Computed values

We ran r²SCAN on Ga6InN7 [No. 146] and found that its lattice parameter a is 8.555 angstrom and its cell parameter along the c axis is 7.929 angstrom.

When the point defect Au_{Pd} (8-fold site) in Pd4LaSr3 [No. 123] (sublattice concentration 1/16) is calculated with r²SCAN, the lattice parameter a is 3.695 angstrom, the cell parameter along the c axis is 14.95 angstrom, the doped-site bond distance d_avg, averaged over the 8 nearest neighbours is 3.248 angstrom and the relative variation of the volume per atom is 0.460 %.

We ran r²SCAN on AlCo4Ti3 [No. 123] and found that its lattice parameter a is 4.178 angstrom and its cell parameter along the c axis is 5.893 angstrom.

We ran PBEsol on Cs2NaCeCl6 [Fm-3m] and found that its lattice parameter a is 10.86 angstrom. In the lab, Cs2NaCeCl6 (Fm-3m) shows a = 10.946 Å (cubic elpasolite, 300 K).

We ran r²SCAN on Nb4Ta2CN5 [No. 12] and found that its lattice parameter a is 12.23 angstrom, its unit cell dimension b is 2.987 angstrom, its cell parameter along the c axis is 7.584 angstrom, its crystallographic density Dx is 10.54 g/cc, its average nearest-neighbor distance is 2.202 angstrom and its conventional unit-cell parameter β is 112.0 °.

When Sr2Zn4In3Ge [C222] is calculated with r²SCAN, the lattice parameter a is 6.342 angstrom, the unit cell dimension b is 6.413 angstrom and the cell parameter along the c axis is 11.38 angstrom.

We ran r²SCAN on the point defect Cd_{B} (4-fold site) in MgB4 [No. 62] (sublattice concentration 1/32) and found that its lattice parameter a is 5.665 angstrom, its unit cell dimension b is 4.433 angstrom, its cell parameter along the c axis is 7.545 angstrom, its doped-site bond distance d_avg, averaged over the 4 nearest neighbours is 2.163 angstrom and its relative variation of the volume per atom is 6.562 %.

When InBr3 [No. 12] is calculated with HSE06+D3, the lattice parameter a is 6.794 angstrom, the unit cell dimension b is 11.76 angstrom, the cell parameter along the c axis is 6.913 angstrom, the crystallographic density Dx is 4.497 g/cc, the average nearest-neighbor distance is 2.689 angstrom and the average bond length from In to its 6 closest atoms is 2.689 angstrom. Experimentally, it has a = 6.646, b = 11.641, c = 6.633 Å (diffraction, on the paper's own axes) and a density of 4.74 g/cm³ (298 K).